| crystal | space group | case | functional | remark | result | expt. |
|---|---|---|---|---|---|---|
| L12 PdCu3 | Pm-3m | Bi substituting for Pd, 1 in 8 | PBEsol+DMFT | - | largest screened d-shell local moment in the paramagnetic phase 0.000 μB; max. instantaneous d moment 0.586 μB | - |
| Fe4Al3 | I4/mmm | - | r2SCAN | - | enthalpy of formation -0.19 eV atom⁻¹ | - |
| Ti4AlSnC2 | No. 187 | neutral Ti on the Sn site (Ti_Sn), 32-atom cell | MS2 | - | D(E) averaged from about 0.4 eV below to about 0.4 eV above E_F 0.523 states/eV per atom | - |
| Pd2Ni3GeSi3 | No. 38 | (010)-oriented surface, 21.5 Å film | PBEsol | - | E_vac − E_F 4.82 eV | - |
| Zr2PdGe2 | No. 127 | neutral Ge vacancy (V_Ge), 30-atom cell | r2SCAN | - | D(E) averaged from about 0.4 eV below to about 0.4 eV above E_F 0.510 states/eV per atom | - |
| trisilver arsenate | No. 2 | - | GW (G0W0@r²SCAN) | - | calculated largest energy gap near the Fermi level 1.314 eV; calculated HOMO-LUMO gap 1.314 eV | Ag3AsO4 (P-43n): band gap = 1.55 eV (powder, diffuse reflectance) |
| La2Pd6B | No. 166 | P dopant on a B site (P_B), 1 in 4 | HSE06 | - | substitution energy -1.43 eV | - |
| Ba2ThAg2Se5 | No. 12 | (010)-oriented surface, 8.7 Å film | MS1 | doubtful: it includes the strain energy of another functional's geometry | γ_surf 0.53 J/m^2 | - |
| Al21Si2P10As9 | No. 1 | close pair | PBEsol | doubtful | pair interaction energy E_int (negative values indicate attraction) -0.565 eV | - |
| CuO2Br | R-3m | (11-20) surface, 4.7 Å film | HSE06 | doubtful | E_vac − E_F 5.90 eV | - |
| MgLaRhSi2 | No. 119 | (100)-oriented surface, 4.1 Å film | r2SCAN | - | γ_surf 1.25 J/m^2 | - |
| nickel monotelluride | No. 160 | - | mBEEF | - | D(E) averaged from about 0.2 eV below to about 0.2 eV above E_F 0.633 states/eV per atom; average band velocity magnitude at E_F 5.152 10⁵ m/s | - |
| NiZnAs | F-43m | Pd substituting for Ni, 1 in 8 | r2SCAN | - | substitution energy -0.08 eV | - |
| promethia | No. 164 | - | DD-RSH-CAM | 4f levels left out | calculated largest energy gap near the Fermi level 6.189 eV; calculated HOMO-LUMO gap 6.189 eV | - |
| FeAl3 | P42/mnm | Ru substituting for Fe, 1 in 8 | MS2 | - | substitution energy -0.65 eV | - |
| Sc3CF3 | No. 148 | - | rVV10 | - | average volume per atom 13.6 Å³/atom | - |
| W3ReSSe7 | No. 1 | Mo dopant on a W site (Mo_W) (next to 2 S and 4 Se), 1 in 6 | r²SCAN+D3(BJ) | doubtful: the cells may differ in a second way, such as a distortion that only some of them made, so their differences needn't come from the stated change | substitution energy -0.51 eV | - |
| Ta2W2Ru | No. 139 | neutral Ru vacancy (V_Ru), 25-atom cell | r2SCAN | - | average outward displacement of the defect's nearest neighbors -0.059 angstrom; maximum host-atom displacement 0.060 angstrom | - |
| La3ScSn12 | P4/mmm | neutral Sn vacancy (site 5 of 5), 32-atom cell | r²SCAN+SOC | - | D(E) averaged from about 0.4 eV below to about 0.4 eV above E_F 0.528 states/eV per atom | - |
| La2Pd3AuSb4 | No. 21 | Pb dopant on a Sb site (Pb_Sb) (site 2 of 3), 1 in 12 | vdW-DF-cx | - | D(E) averaged from about 0.4 eV below to about 0.4 eV above E_F 0.389 states/eV per atom | - |
| Cu4C4N4Se3S | R3m | - | HSE06 | - | calculated bandgap energy 3.18 eV | - |
| TiRh2Ni | No. 123 | - | r2SCAN | - | a-axis length 3.829 angstrom; c 3.584 angstrom | - |
| Ba2AuZn3 | No. 69 | neutral Ba vacancy (V_Ba) (next to 2 Au and 10 Zn), 36-atom cell, from the pure elements | r2SCAN | - | E_f 2.61 eV | - |
| Al3AsSb2 | I-4m2 | (100) surface, 4.3 Å film | PBEsol | - | calculated minimum vertical band gap 1.329 eV | - |